MnSbSe2Br (Pnma): theory against experiment

### Volume
| source | value | notes |
|---|---|---|
| r²SCAN+rVV10 | 25.14 Å³/atom | calculated |
| experiment | 25.57 Å³/atom | diffraction |